Calculations on Cr6RuIrN2 [P4/mmm, no. 123] with r²SCAN+rVV10 yield a density of states within about 0.2 eV of the Fermi level of 1.212 states/eV per atom.
With PBEsol, we obtain for Mn2AlAs3 [P-6m2, no. 187] (at p = 9 GPa) a density of states within about 0.2 eV of the Fermi level of 0.669 states/eV per atom and a largest spin moment on one atom of 0.000 μB.
Calculations on Ge5C3 [P3m1] with revTPSS yield a density of states within about 0.2 eV of the Fermi level of 0.325 states/eV per atom.
Calculations on Hg3Sb [Pmmm, no. 47] (at p = 2 GPa) with PBEsol yield a density of states within about 0.2 eV of the Fermi level of 0.422 states/eV per atom and a mean Fermi velocity of 9.259 10⁵ m/s.
With PBE, we obtain for SrPd2As2 [I4/mmm, no. 139] a density of states within about 0.2 eV of the Fermi level of 0.404 states/eV per atom, a Drude plasma energy (mean over directions) of 4.824 eV, a Drude plasma energy (in the basal plane) of 4.213 eV, a Drude plasma energy (along c) of 5.857 eV, a resistivity times mean free path, ρλ (mean over directions) of 14.36 10⁻¹⁶ Ω m² and a resistivity times mean free path, ρλ (in the basal plane) of 18.27 10⁻¹⁶ Ω m².
Calculations on SnZn3S4 [P4/mmm] with PBE yield a density of states within about 0.2 eV of the Fermi level of 0.161 states/eV per atom.
With LDA, we obtain for BaWSb2 [I4/mmm] (on the lattice of BaCrSb2) (remark: doubtful) a density of states within about 0.2 eV of the Fermi level of 0.431 states/eV per atom.
With SCAN, we obtain for PbZn2PBi [P4mm, no. 99] (remark: doubtful) a density of states within about 0.2 eV of the Fermi level of 0.385 states/eV per atom.
With PBE, we obtain for Mg2Pb [Fm-3m] (+1% uniaxial strain along [110]) a density of states within about 0.2 eV of the Fermi level of 0.101 states/eV per atom, an energy relative to the unstrained cell of 0.791 meV/atom and a uniaxial stress, positive in tension of 0.476 GPa.
With PBE, we obtain for L10 FeNi a density of states within about 0.2 eV of the Fermi level of 0.614 states/eV per atom, a mean Fermi velocity of 4.614 10⁵ m/s, a spin polarisation near the Fermi level of -28.79 % and a largest spin moment on one atom of 2.560 μB. In the lab, FeNi (alloy, Fm-3m) shows an ordered moment of 2.6 μB (for Fe, neutron diffuse scattering).
Calculations on Ni3Pd [P-6m2] with r²SCAN yield a density of states within about 0.2 eV of the Fermi level of 1.748 states/eV per atom, a mean Fermi velocity of 2.147 10⁵ m/s, a spin polarisation near the Fermi level of -82.00 % and a largest spin moment on one atom of 0.917 μB.
With PBEsol, we obtain for Co7Ni [Pmm2, no. 25] (under biaxial strain of +0.75% in the (001) plane) a density of states within about 0.2 eV of the Fermi level of 0.840 states/eV per atom, a spin polarisation near the Fermi level of -61.29 %, a largest spin moment on one atom of 1.598 μB, an energy relative to the unstrained cell of 1.571 meV/atom and a mean in-plane stress, positive in tension of 3.150 GPa.
Calculations on Zr2FeCo3 [R-3m, no. 166] with r²SCAN yield a density of states within about 0.2 eV of the Fermi level of 0.908 states/eV per atom, a spin polarisation near the Fermi level of -16.46 % and a largest spin moment on one atom of 2.545 μB.
Calculations on ordered Hf0.5Ti0.5N [C2/m, no. 12] (under biaxial strain of +1.5% in the (100) plane) with PBEsol yield a density of states within about 0.2 eV of the Fermi level of 0.395 states/eV per atom, an energy relative to the unstrained cell of 7.024 meV/atom and a mean in-plane stress, positive in tension of 7.339 GPa.
Calculations on Fe4PbSi3 [R3, no. 146] with PBE yield a density of states within about 0.2 eV of the Fermi level of 0.875 states/eV per atom, a spin polarisation near the Fermi level of -69.40 % and a largest spin moment on one atom of 1.350 μB.
Calculations on EuAgBi [P6_3/mmc, no. 194] (+3% biaxial strain in (0001), no Poisson relaxation) with PBE (remark: doubtful) yield a density of states within about 0.2 eV of the Fermi level of 0.158 states/eV per atom and a spin polarisation near the Fermi level of 41.98 %.